Task: estimate the PET-OMat-S+D3(BJ) (machine-learned potential) result for Sr3SbCl3 (Pm-3m).
Answer: longitudinal sound speed in the polycrystalline material 4.030 km/s, vt (polycrystal) 2.369 km/s and Debye temperature ΘD from the average sound velocity 239.6 K

Q: What does PET-MAD-S 1.6+D3(BJ) (machine-learned potential) give for Ag4I3Cl (Pm-3m)?
A: The longitudinal sound speed in the polycrystalline material is 2.952 km/s, the vt (polycrystal) is 1.355 km/s and the Debye temperature ΘD from the average sound velocity is 152.2 K.

Task: estimate the PET-OMat-S (machine-learned potential) result for lead germanide (PbGe) (F-43m).
Answer: longitudinal sound speed in the polycrystalline material 2.988 km/s, vt (polycrystal) 1.787 km/s and Debye temperature ΘD from the average sound velocity 182.6 K

Q: What does PBEsol give for α-Co (P63/mmc)?
A: The longitudinal sound speed in the polycrystalline material is 6.548 km/s, the vt (polycrystal) is 3.558 km/s and the Debye temperature ΘD from the average sound velocity is 542.9 K.
Experimentally, it has a longitudinal speed of sound of 5.73 km/s (polycrystal), a transverse speed of sound of 3037 m/s (hcp, polycrystal) and a Debye temperature of 445 K (low-temperature value).